Computed values

Crystal	Symmetry	System	Theory	Remark	Result	measured
B₃N₂P	I-4m2, #119	+1.5% equibiaxial strain in (110)	HSE	-	computed smallest direct gap 2.666 eV	-
Sn2GePb9	P3m1	-	HISS	-	computed band gap 0.00 eV	-
TaZrLa₂Ge₂	Immm, #71	-	r²SCAN	-	energy of formation -0.62 eV/atom	-
Al₅Ru₃	P2/m, #10	-	HSE	-	bulk modulus 132 GPa	-
InZrHf₂C	P4/mmm, #123	-	rev-vdW-DF2	-	density of states within about 0.2 eV of the Fermi level 0.515 states/eV per atom	-
CsMgAs	P4/nmm	-	PBEsol on HSE06 bands + spin-orbit coupling	-	electron mobility at 300 K (mean over directions) 87.01 cm²/(V s); electron mobility at 300 K (in the basal plane) 107.6 cm²/(V s); electron mobility at 300 K (along c) 45.81 cm²/(V s); hole mobility at 300 K (mean over directions) 25.36 cm²/(V s); hole mobility at 300 K (in the basal plane) 35.84 cm²/(V s); hole mobility at 300 K (along c) 4.402 cm²/(V s)	-
GaZn₃AlSe₆	R3m, #160	-	rVV10	-	shear modulus (Hill average) 19.28 GPa; Young's modulus (Hill average) 51.31 GPa; elastic constant C11 86.07 GPa; elastic constant C12 42.18 GPa; elastic constant C13 28.14 GPa; elastic constant C33 86.16 GPa	-
Bi₂O₂Se	I4/mmm, #139	pressurized to 2.5 GPa	GGA-PBEsol	-	lattice constant a 3.847 Å; lattice constant c 11.99 Å; density 9.900 g/cm³; mean distance to the nearest neighbour 2.487 Å; shortest distance from O to its first shell of neighbours 2.303 Å; longest distance from O to its first shell of neighbours 2.303 Å	Bi2O2Se (tetragonal layered, I4/mmm) at ambient pressure: a = 3.88, c = 12.16 Å
Hg₂Au₂Ba₃As₄	P-3m1, #164	-	HSE	without LO-TO splitting	top optical phonon 150 cm-1	-
KInH2F4	I422	-	PET-MAD-S 1.6 (machine-learned potential)	-	volume 14.4 Å³/atom	-
GaAu₂Y₂	Cmmm, #65	-	HSE	-	lowest optical phonon at the zone centre (negative if imaginary) 68.85 cm⁻¹	-
KO	C2/m, #12	-	DFT-LDA	-	computed smallest direct gap 2.166 eV	-